Computed values

LiCrSSe (R3m), (11-20) surface, 7.2 Å film; r²SCAN; largest local spin magnetic moment μ_spin: 3.151 μB
CeLaH₄ (R3̄m, no. 166); GGA-PBEsol; largest local spin magnetic moment μ_spin: 0.719 μB
(010) Na₂MnCl₄ surface (Pbam, no. 55), film thickness 18.1 Å; PBE+U; largest local spin magnetic moment μ_spin: 4.636 μB
MnBi₂Se₂Te₂ (R3̄m, no. 166), free-standing 2D crystal, 1 ML; GGA-PBE; largest local spin magnetic moment μ_spin: 4.225 μB
H₄MnO₂Br₂ (C2/m, no. 12); r²SCAN (remark: not the ground state); largest local spin magnetic moment μ_spin: 4.543 μB
CrI3, sheet; revPBE; largest local spin magnetic moment μ_spin: 3.414 μB
In4Sc4Cd4O15N (R3m); LDA; largest local spin magnetic moment μ_spin: 0.457 μB
(001) NaTmO₂ surface (I4₁/amd, no. 141), film thickness 5.1 Å; GGA-PBE; largest local spin magnetic moment μ_spin: 1.762 μB
CsHSO₄ (P2₁/c, no. 14), F_O center (site 3 of 4), substituted fraction x = 1/16; GGA-PBE (remark: doubtful); largest local spin magnetic moment μ_spin: 0.097 μB
CrTaO4 (Pmn21); r2SCAN+rVV10; largest local spin magnetic moment μ_spin: 2.340 μB
Ni₄MnCu₃ (I4/mmm, no. 139); PW91; largest local spin magnetic moment μ_spin: 3.217 μB
Sr (Fm3̄m, no. 225), La_Sr center, 12.5% La-doped; GGA-PBE; largest local spin magnetic moment μ_spin: 0.275 μB
Cr₂FeCoO₆ (R3, no. 146); HSE; largest local spin magnetic moment μ_spin: 4.022 μB
MnS (R3̄m, no. 166); r²SCAN; largest local spin magnetic moment μ_spin: 4.303 μB [experimental value: MnS (α, Fm-3m): ordered moment = 5 μB (for Mn, low temperature, neutron diffraction)]
MgMnS₃ (R3̄, no. 148); GGA-PBEsol; largest local spin magnetic moment μ_spin: 2.561 μB
V₃As₂Se₃ (P6̄2m, no. 189); HSEsol (remark: not the ground state); largest local spin magnetic moment μ_spin: 1.490 μB
HCdOCl (P6₃mc, no. 186), N_O center, substituted fraction x = 1/8; r²SCAN (remark: doubtful); largest local spin magnetic moment μ_spin: 0.194 μB
(101̄1) Fe₂O₃ surface (R3̄c, no. 167), film thickness 7.8 Å; HSE; largest local spin magnetic moment μ_spin: 2.478 μB
BaSrMgTeO₆ (F4̄3m, no. 216), N_O center, 16.7% N-doped; GGA-PBEsol (remark: doubtful); largest local spin magnetic moment μ_spin: 0.526 μB
Li2ReCl6 (R-3), sheet, 2 layers; HSE06@PBE; largest local spin magnetic moment μ_spin: 2.203 μB
Na3MnCAsO7 (P21/m); GGA-PBEsol; largest local spin magnetic moment μ_spin: 4.347 μB
CdCl2-type CoCl₂ (R3̄m, no. 166); LDA (VWN)+U; largest local spin magnetic moment μ_spin: 2.663 μB [experimental value: ordered moment = 3.1 μB (rhombohedral, for Co, neutron diffraction)]
CuCrS₂ (R3m, no. 160); SCAN; largest local spin magnetic moment μ_spin: 2.922 μB [experimental value: ordered moment = 2.37 μB (for Cr, by neutron diffraction)]
Si₂CN₄ (Aea2, no. 41), V_Si× center, cell size N_atoms = 28; GGA-PBE (remark: doubtful); largest local spin magnetic moment μ_spin: 0.556 μB